Simulation summary

Q: What does PBE+D3(BJ) give for ordered In0.25Ga0.75Te0.25Se0.75 (No. 156) ((0001) plane strained biaxially by -1.5%)?
A: The strain normal to the (0001) plane is 0.849 %.

Q: What does r²SCAN give for cubic O3SrTi (No. 221) (at 4 GPa)?
A: The volume is 11.7 Å³ per atom.
When O3SrTi (Pm-3m) at ambient pressure is measured, the volume is 11.91 Å³/atom (diffraction).

Task: estimate the PBEsol result for AlO6Sc3 (No. 6) (remark: doubtful).
Answer: hole mass (harmonic mean over directions) 1.141 m_e

Q: What does PBE give for Li2O7P2Pd (No. 74) (uniaxially strained by +1.5% along [100]) (remark: doubtful)?
A: The hole mass (harmonic mean over directions) is 1.444 m_e.

Task: estimate the r²SCAN result for FeCoPtNi (Pmmm) (at 6 GPa).
Answer: density of states within about 0.2 eV of the Fermi level 0.577 states/eV per atom, spin polarisation near the Fermi level -45.62 % and largest spin moment on one atom 3.321 μB

Q: What does PBE give for AgCsO (No. 139) (ε_biax = +2% in the (001) plane, all other strains zero) (remark: without LO-TO splitting)?
A: The highest zone-center phonon frequency is 452 cm⁻¹.

Task: estimate the vdW-DF2 result for NbS8VW2 (No. 156) ((0001) plane strained biaxially by +2.25%).
Answer: largest spin moment on one atom 0.878 μB

Task: estimate the PW91 result for ordered AlSb0.75P0.25 (No. 215) (ε_biax = -3% in the (001) plane, all other strains zero).
Answer: calculated band gap 0.76 eV

Task: estimate the LDA result for Ge2Mo3Ni3Si (No. 174).
Answer: calculated band gap 0.00 eV

Task: estimate the PW91 result for ordered Cd0.5Hg0.5Se0.25Te0.75 (No. 25) (remark: doubtful: it includes the strain energy of another functional's geometry).
Answer: formation energy -0.35 eV per atom

Q: What does PBEsol give for O6SnSr2Ti (No. 87) (uniaxially strained by -1.6% along [100])?
A: The lattice constant c is 8.057 Å, the density is 5.877 g/cm³, the mean distance to the nearest neighbour is 2.081 Å, the shortest distance from Ti to its first shell of neighbours is 1.938 Å, the longest distance from Ti to its first shell of neighbours is 1.966 Å and the mean transverse strain is 0.415 %.

Q: What does PBE+D3(BJ) give for C3Si5 (No. 160)?
A: The density of states within about 0.2 eV of the Fermi level is 0.289 states/eV per atom.